CoAgAl<sub>2</sub> [P4/mmm, no. 123], magnetic ordering: ferromagnetic by GGA-PBEsol => density of states within about 0.4 eV of the Fermi energy 0.380 states/eV per atom, DOS spin polarization near E<sub>F</sub> 0.48 %, max. atomic spin moment m<sub>s</sub> 0.503 Bohr magnetons
CuAu-ordered Ga<sub>2</sub>PAs by GFN1-xTB (tight binding) => lowest zone-centre optic mode frequency (negative when imaginary) 75.24 cm-1
Y<sub>2</sub>Ga<sub>2</sub>AlInN<sub>6</sub> [P1, no. 1], biaxially strained by -0.8% in the (001) plane by PET-MAD-S 1.6+D3(BJ) (machine-learned potential) => cell volume per atom 13.5 Å^3/atom
Li<sub>2</sub>TaNbO<sub>6</sub> [R3, no. 146], at 8 GPa by PBEsol0 => calculated direct band gap 5.972 eV
face-centered cubic cobalt by PET-OMat-S (machine-learned potential) => bulk elastic modulus 169 GPa [measured: bulk modulus 182 GPa (300 K)]
Mg<sub>2</sub>Ni [P6<sub>2</sub>22, no. 180], at 20 GPa by GGA-PBE => cell volume per atom 14.0 Å^3/atom
Ga2O3 [Pbcn] by MACE-MPA-0 (machine-learned potential) => cell volume per atom 9.7 Å^3/atom [measured: Ga2O3 (C2/m): volume 10.44 Å³/atom (273 K, diffraction)]
PbGe3 [P-6m2], on the lattice of SnGe3 by MACE-MPA-0 (machine-learned potential) => lowest zone-centre optic mode frequency (negative when imaginary) 19.04 cm-1
magnesium tin nitride (MgSnN<sub>2</sub>) [P3m1, no. 156], at 12 GPa by GGA-PBEsol => cell volume per atom 12.9 Å^3/atom
Sn<sub>3</sub>C<sub>2</sub>Ge [Imm2, no. 44] by r²SCAN+rVV10 => density of states within about 0.2 eV of the Fermi energy 0.072 states/eV per atom
NaBiPI [R3m, no. 160], in the unit cell of AgBiPI by GGA-PBEsol (remark: without LO-TO splitting) => ω<sub>max</sub>(Γ) 273 cm-1
HfSnS<sub>2</sub>Se<sub>2</sub> [P3m1, no. 156], -4.5% biaxial (0001) strain at constant perpendicular cell length by GLLB-SC => effective mass of electrons 0.41 m_0
yttrium platinum bismuthide (YPtBi) [P4<sub>2</sub>/mmc, no. 131] by LDA (VWN) => density of states within about 0.2 eV of the Fermi energy 0.532 states/eV per atom
wurtzite SiGe [P63mc] by GFN1-xTB (tight binding) => G<sub>Hill</sub> 37.59 GPa, Hill-averaged Young's modulus 96.75 GPa, energy relative to the R-3m phase 31.98 meV atom⁻¹
CsRbMnH<sub>6</sub> [F-43m, no. 216], in the unit cell of CsKMnH<sub>6</sub> by GGA-PBE => max. atomic spin moment m<sub>s</sub> 3.006 Bohr magnetons
GeSb2SeTe3, sheet, +2.4% uniaxial strain in its plane, at right angles to a shortest lattice vector by GGA-PBE => energy relative to the unstrained structure 2.901 meV atom⁻¹, uniaxial stress (tension positive) 1.770 N/m
MgZnO<sub>2</sub> [P-4m2, no. 115] by GGA-PBE (remark: without LO-TO splitting) => ω<sub>max</sub>(Γ) 517 cm-1
WReS3Te [P3m1] by GGA-PBE => density of states within about 0.2 eV of the Fermi energy 0.419 states/eV per atom, DOS spin polarization near E<sub>F</sub> 6.97 %, max. atomic spin moment m<sub>s</sub> 0.298 Bohr magnetons
TiMo<sub>2</sub>WTe<sub>8</sub> [Pmm2, no. 25], biaxially strained by +3% in the (010) plane by rev-vdW-DF2 => lattice parameter a 3.675 angstrom, b-axis lattice constant 13.55 angstrom, unit cell dimension c 6.408 angstrom, D<sub>calc</sub> 7.519 g cm⁻³, average distance from each atom to its closest neighbor 2.758 angstrom, shortest W–neighbor distance in the first coordination shell 2.755 angstrom
Al3B3N4As2 [P3m1] by r²SCAN+rVV10 (remark: doubtful: it includes the strain energy of another functional's geometry) => ΔE<sub>f</sub> -0.21 eV/atom
Cd<sub>3</sub>SSe<sub>2</sub> [P3m1, no. 156] by GGA-PBE => lowest zone-centre optic mode frequency (negative when imaginary) 28.93 cm-1
Hg<sub>2</sub>SeTe [R3m, no. 160] by GGA-PBE => lowest zone-centre optic mode frequency (negative when imaginary) 19.88 cm-1
Al<sub>2</sub>AsSb [P3m1, no. 156] by GGA-PBEsol => ΔE<sub>f</sub> -0.24 eV/atom
Zr2Se3Te [P3m1] by r²SCAN+D3(BJ) => cell volume per atom 27.0 Å^3/atom